Calculated properties

| Formula | Symmetry | Case | observed | Theory | Remark | Result |
|---|---|---|---|---|---|---|
| ordered Mg₀.₅Zn₀.₅Sc | Fm3̄m | - | - | SevenNet-l3i5 (machine-learned potential) | - | bulk modulus 55 GPa |
| Heusler LuPd₂Sn | - | - | - | r²SCAN | - | density of states within about 0.2 eV of the Fermi level 0.409 states/eV per atom; mean Fermi velocity 6.132 10⁵ m/s; Drude plasma energy (mean over directions) 4.888 eV; resistivity times mean free path, ρλ (mean over directions) 13.83 10⁻¹⁶ Ω m² |
| ZrFeCo₄ | F4̄3m | - | - | PBEsol | - | elastic constant C44 92.39 GPa; highest zone-centre vibration of the computed cell 367.0 cm⁻¹; largest spin moment on one atom 2.799 μB; energy of mixing from ZrCo5 and ZrFe5 in the F-43m structure -34.16 meV/atom; Poisson's ratio (Hill average) 0.316; longitudinal speed of sound in a polycrystal 6.052 km/s |
| SbSeBr | P6₃mc | in the unit cell of SbSeCl | - | HSE06+D3(BJ) | - | computed smallest direct gap 1.089 eV |
| ordered Sr₀.₇₅Ca₀.₂₅Br₂ | I4/mmm | +3% uniaxial strain parallel to [001] | - | PET-MAD-S 1.6 (machine-learned potential) | - | lowest optical phonon at the zone centre (negative if imaginary) -26.38 cm⁻¹ |
| Ta₂TiV₂N₅ | P3m1 | - | - | r²SCAN+SOC | - | volume 9.7 Å³/atom |
| CoAgNi₄Ga₂ | I4/mmm | - | - | vdW-DF-cx | doubtful: it includes the strain energy of another functional's geometry | energy of formation -0.13 eV/atom |
| ZrSe₃ | P2₁/m | -2% uniaxial strain parallel to [010] | unstrained ZrSe3 (P21/m): volume = 23.74 Å³/atom (diffraction) | r²SCAN+D3(BJ) | - | volume 23.7 Å³/atom |
| SrRuIrAs₂ | I4̄m2 | - | - | PBEsol | - | phonon-limited resistivity at 300 K 55.4 μΩ cm |
| CuAl2-type FeGe₂ | - | pressure: 3 GPa | - | r²SCAN | - | lowest optical phonon at the zone centre (negative if imaginary) 137.7 cm⁻¹ |
| CaIn2O4 | Cmcm | - | - | BLYP | doubtful | hole mass (harmonic mean over directions) 2.024 m_e |
| Cu₂AgVTe₄ | P4̄2m | - | - | TM | - | hole mass (harmonic mean over directions) 0.414 m_e |
| RbO₃Br | R3m | - | formation enthalpy = -367.27 kJ/mol (298 K) | PBEsol | - | energy of formation -0.77 eV/atom |
| K₂TlVSe₄ | I4̄2m | -1% uniaxial strain parallel to [001] | - | HSE06 | - | lattice constant a 8.027 Å; lattice constant c 7.719 Å; density 4.337 g/cm³; mean distance to the nearest neighbour 2.634 Å; shortest distance from K to its first shell of neighbours 3.308 Å; longest distance from K to its first shell of neighbours 3.308 Å |
| YCo₂Sn | Fm3̄m | - | - | HSE06 | doubtful | shear modulus (Hill average) 49.37 GPa; Young's modulus (Hill average) 125.3 GPa; elastic constant C11 159.8 GPa; elastic constant C12 47.30 GPa; elastic constant C13 63.38 GPa; elastic constant C33 144.9 GPa |
| ZnPbF6 | R-3 | +3% uniaxial strain along [1-100] | - | PBEsol | - | computed smallest direct gap 1.905 eV |
| Mo₂CP | P6₃/mmc | - | - | PBEsol | - | density of states within about 0.2 eV of the Fermi level 0.732 states/eV per atom; shear modulus (Hill average) 89.09 GPa; Young's modulus (Hill average) 235.2 GPa; elastic constant C11 292.7 GPa; elastic constant C12 118.8 GPa; elastic constant C13 220.0 GPa |
| PtPd2Si2 | P4/mbm | - | - | WC | - | density of states within about 0.2 eV of the Fermi level 0.189 states/eV per atom |
| PbWO₃ | Pm3̄m | - | - | PET-MAD-S 1.6 (machine-learned potential) | without LO-TO splitting | top optical phonon 563 cm-1 |
| Ca6ZrSe8 | Fm-3m | -2.4% biaxial strain in the (111) plane | - | r²SCAN | - | lowest optical phonon at the zone centre (negative if imaginary) 75.21 cm⁻¹; mean electronic relative permittivity 5.473; long-wavelength refractive index (mean over directions) 2.339 |
| MgCd2ZnO4 | R3m | - | - | optB86b-vdW | doubtful: the gap is so narrow that the bands may be inverted | hole mass (harmonic mean over directions) 0.332 m_e |
| NbAlC | P4/nmm | - | - | TM | - | energy of formation -0.30 eV/atom |
| InNbO3 | P4mm | - | - | HSE06 | doubtful: two programs disagree under PBEsol | computed band gap 1.94 eV |
| Hf₂ZrAl | P4/mmm | - | - | RPA@r²SCAN | - | energy of formation -0.24 eV/atom |